DFT results

Calculations on Co2ZrGe2 (space group I4/mmm) with HSE06 hybrid DFT yield a volume of 14.2 Å³ per atom.
With DFT (PBEsol), we obtain for BaSr3H4P4 (space group Imm2) a volume of 22.2 Å³ per atom.
With rMS-RPBEl, we obtain for NbSi (space group Cmcm) a volume of 15.3 Å³ per atom.
With HSE06 hybrid DFT, we obtain for Co2NiSn4 (space group R-3m) a volume of 17.8 Å³ per atom.
When HgTe (F-43m) at ambient pressure is measured, the volume is 33.50 Å³/atom (diffraction). With r2SCAN meta-GGA, we obtain for mercury(II) telluride (space group F-43m) (at 2 GPa) a volume of 34.0 Å³ per atom.
With r2SCAN meta-GGA, we obtain for CdBe3Te4 (space group R3m) a volume of 25.5 Å³ per atom.
Calculations on Cd4ZnGa (space group P4/mmm) with SevenNet-0 (machine-learned potential) yield a volume of 21.3 Å³ per atom.
Calculations on Ti2W (space group I4/mmm) with r²SCAN+SOC yield a volume of 16.5 Å³ per atom.